DFT results

| Crystal | Space group | Method | Incompressibility [GPa] | observed |
|---|---|---|---|---|
| Ti₃Mo₂Mn₄Al₃C₆ | Cmcm | PBEsol | 188 | - |
| Mn₂FeGe | P4/mmm | r²SCAN | 108 | - |
| ordered Mg₀.₅Zn₀.₅Te | I4̄2d | r²SCAN | 43 | - |
| Cs₅BaMg₆Mn₆Bi₁₂ | Pmmm | r²SCAN | 23 | - |
| RuB2 | Pmmn | r²SCAN | 297 | bulk modulus = 281 GPa (X-ray diffraction under pressure) |
| Sr2La2FeTi3SiN7 | P21/m | r²SCAN | 119 | - |
| Cr₂(CN₂)₃ (chromium carbodiimide) | R3̄c | r²SCAN | 107 | - |
| zinc-blende manganese phosphide | - | r²SCAN | 72 | MnP (MnP-type orthorhombic, Pnma): bulk modulus = 116 GPa (high-pressure diffraction) |
| TcN₂ (technetium dinitride) | P2₁/c | r²SCAN | 358 | - |
| Th₄AgAs₃ | Pm3̄m | r2SCAN+rVV10 | 100 | - |
| YMnC₂ | Pnma | r²SCAN | 157 | - |
| Cu3O4 | Fm-3m | r²SCAN | 136 | - |